Calculated properties

Y2MoO6 (P42/mnm); DFT-HSE06; theoretical direct band gap: 3.27 eV; theoretical E_gap with SO coupling: 3.26 eV
C5H9NO2 (No. 19); DFT-HSE06; theoretical direct band gap: 6.87 eV; theoretical E_gap with SO coupling: 6.81 eV
Na2YVF8 (Cmmm); DFT-HSE06; theoretical direct band gap: 3.71 eV
Tl5Te2Br (No. 140); DFT-HSE06; theoretical direct band gap: 0.32 eV; theoretical E_gap with SO coupling: 0.14 eV; theoretical smallest same-k valence-to-conduction gap with SOC: 0.14 eV
CdZnSeS (No. 156); GW (G₀W₀@r2SCAN); theoretical direct band gap: 2.54 eV; QP renormalization factor Z_VBM: 0.78; CBM quasiparticle weight Z: 0.81; theoretical E_gap with SO coupling: 2.46 eV; theoretical smallest same-k valence-to-conduction gap with SOC: 2.46 eV [experiment: Cd0.5Zn0.5S0.5Se0.5 (wurtzite, P63mc): band gap 2.43 eV (film, 300 K, optical transmission)]
LiAgMgF4 (No. 74); DFT-HSE06; theoretical direct band gap: 4.26 eV; theoretical E_gap with SO coupling: 4.16 eV
RbTlY2S4 (No. 187); DFT-HSE06; theoretical direct band gap: 3.66 eV; theoretical E_gap with SO coupling: 2.48 eV; theoretical smallest same-k valence-to-conduction gap with SOC: 3.58 eV
Ba2Sb2O2Se3 (No. 12); GW (G₀W₀@r2SCAN); theoretical direct band gap: 1.74 eV; QP renormalization factor Z_VBM: 0.77; CBM quasiparticle weight Z: 0.78; theoretical E_gap with SO coupling: 1.68 eV; theoretical smallest same-k valence-to-conduction gap with SOC: 1.68 eV